Simulation summary

According to r2SCAN, Sc3FeB7 [Cmcm] has a hydrostatic bulk modulus of 199 GPa.

At the r2SCAN level, Pt3Ni2La [P6/mmm] shows a hydrostatic bulk modulus of 173 GPa.

At the r2SCAN level, Ga6RhRu5 [Immm] shows a hydrostatic bulk modulus of 223 GPa.

At the r2SCAN level, In3ScS6 [P21/m] shows a hydrostatic bulk modulus of 68.5 GPa.

At the r2SCAN+rVV10 level, AlLa4SbN [Cmcm] shows a hydrostatic bulk modulus of 59.4 GPa.

At the r2SCAN+rVV10 level, In2AgAsSe2 [I-4m2] shows a hydrostatic bulk modulus of 55.8 GPa.

According to r2SCAN, Ag5Hg4P8Cl5 [C2/m] has a hydrostatic bulk modulus of 58.4 GPa.

According to r2SCAN, Ga4Pd3NiCa2 [P-4m2] has a hydrostatic bulk modulus of 84.6 GPa.

At the r2SCAN+rVV10 level, r-BS [R-3m] shows a hydrostatic bulk modulus of 32.9 GPa. Experimentally, it has a bulk modulus of 42.2 GPa (rhombohedral r-BS, powder, 300 K, synchrotron X-ray diffraction in diamond anvil cell).

At the r2SCAN level, In5CoPr [P4/mmm] shows a hydrostatic bulk modulus of 67.2 GPa.

According to r2SCAN, Ti6SiBi2 [P-62m] has a hydrostatic bulk modulus of 106 GPa.

At the r2SCAN level, TiTaNb2 [P4/mmm] shows a hydrostatic bulk modulus of 148 GPa.

According to r2SCAN, Rh3FeTi8 [P4/mmm] has a hydrostatic bulk modulus of 142 GPa.

According to r2SCAN, ZnCaBa2 [P4/mmm] has a hydrostatic bulk modulus of 15.8 GPa.

According to r2SCAN+rVV10, ScCsCl3 [P63/mmc] has a hydrostatic bulk modulus of 22.0 GPa.

At the r2SCAN+rVV10 level, ZrBaAs [P4/nmm] shows a hydrostatic bulk modulus of 20.8 GPa.

According to r2SCAN, BiYF6 [Fm-3m] has a hydrostatic bulk modulus of 73.2 GPa.

At the r2SCAN level, B2 CdTb shows a hydrostatic bulk modulus of 60.0 GPa.

At the r2SCAN level, MgZr4O9 [C2/m] shows a hydrostatic bulk modulus of 169 GPa.

According to r2SCAN, IrZnAgF6 [P-31c] has a hydrostatic bulk modulus of 47.4 GPa.

According to r2SCAN+rVV10, Sn2Te3 [P-1] has a hydrostatic bulk modulus of 16.3 GPa.

According to r2SCAN, ordered Ba0.5Sr0.5Si2O2N2 [P1] has a hydrostatic bulk modulus of 91.9 GPa.

According to r2SCAN, AlScLa2O6 [P21/c] has a hydrostatic bulk modulus of 178 GPa.

According to r2SCAN, Nb4MoRu3 [Pmmm] has a hydrostatic bulk modulus of 242 GPa.

According to r2SCAN, BaGe6N8 [Imm2] has a hydrostatic bulk modulus of 130 GPa.

At the r2SCAN level, ZrBaGe2O7 [C2] shows a hydrostatic bulk modulus of 102 GPa.

At the r2SCAN level, CaLaCo4As4 [P4/mmm] shows a hydrostatic bulk modulus of 91.2 GPa.

At the r2SCAN level, PbZnP14 [Pnma] shows a hydrostatic bulk modulus of 22.6 GPa.

According to r2SCAN, Ni4In2N [I4/mmm] has a hydrostatic bulk modulus of 137 GPa.

At the r2SCAN level, LiBH4 [Pnma] shows a hydrostatic bulk modulus of 13.6 GPa. Experiment gives it a bulk modulus of 14.5 GPa.

According to r2SCAN, monoclinic HfO2 [P21/c] has a hydrostatic bulk modulus of 195 GPa. In the lab, HfO2 (P21/c) shows a bulk modulus of 195 GPa (X-ray diffraction under pressure).

At the r2SCAN level, Li4Ga3Si3O12Cl [P-43n] shows a hydrostatic bulk modulus of 58.7 GPa.